Formula, Symmetry, System, Theory, Remark, Result, experiment
Pd1 Ti2 Zn1, P4/mmm, -, GGA-PBEsol, -, average volume per atom 15 Å³ per atom, -
ordered HgSe0.5Te0.5, P-4m2, -, GGA-PBE, -, average volume per atom 34 Å³ per atom, -
Fe1 Mn1, Pm-3m, -, GGA-PBE, -, magnetic moment 1.6 Bohr magnetons per atom, -
aluminium nitride (AlN), F-43m, -, GGA-PBE, -, average volume per atom 11 Å³ per atom, AlN (P63mc): volume = 10.43 Å³/atom (diffraction)
Co2 Fe1 Ni1, P4/mmm, -, EAM (force field), without LO-TO splitting, highest-frequency Γ mode without LO–TO splitting 310 cm-1, -
Li2TiO3, C2/m, C2/m order with 39% unlike pairs, RPBE, doubtful: it includes the strain energy of another functional's geometry, heat of formation -2.3 eV atom⁻¹, "Li2TiO3 (C2/c): formation enthalpy = -1671 kJ/mol, or -2.886 eV/atom (298.15 K, National Bureau of Standards selected value)"
S1 Se1 Zr1, P3m1, -, LDA, -, average volume per atom 22 Å³ per atom, -
hafnium(IV) silicate (HfSiO4), Cmmm, "uniaxially strained by +1.5% along [001], zero transverse strain", PET-OMat-S (machine-learned potential), without LO-TO splitting, highest-frequency Γ mode without LO–TO splitting 817 cm-1, "unstrained HfSiO4 (I41/amd): highest zone-centre phonon = 1022 cm⁻¹ (powder, Raman spectroscopy)"
elpasolite caesium lithium yttrium chloride, -, -, HSE06@PBE, -, calculated band-gap energy 6.6 eV, band gap = 7.5 eV (estimate from optical spectroscopy)
ordered Ba0.5Ca0.5TiO3, P4/mmm, "[110], [001] shear strain component = +1.8%", GGA-PBE, -, mean nearest-neighbour distance 2.091 Å; minimum first-shell distance around Ti 1.909 Å; distance from titanium to the furthest atom in its first coordination sphere 2.047 Å, -
Cu1 Ga2 Gd1, Cmmm, -, PET-OMat-S (machine-learned potential), -, average volume per atom 19 Å³ per atom, -
Al2 Ga3 In1 N6, Pm, uniaxial strain ∥ [010]: +2%, r²SCAN, -, calculated minimum vertical band gap 1.945 eV, -
Al1 As4 B3, P-43m, (001)-plane biaxial strain: -3%, RPBE+D3, -, m_e* 0.32 m₀, -
ordered Ga0.5Al0.5Sb, P-4m2, "uniaxially strained by +3% along [110], zero transverse strain", GGA-PBE, -, lowest zone-center optical phonon frequency (negative if imaginary) 60.90 cm-1, -
Ba2 O6 Sn1 Ti1, I4/mmm, constrained to the Sr2TiSnO6 lattice, SCAN, -, calculated band-gap energy 3.8 eV, -
Ag1 Co3 Ti2, R-3m, -, GGA-PBE, -, average volume per atom 14 Å³ per atom, -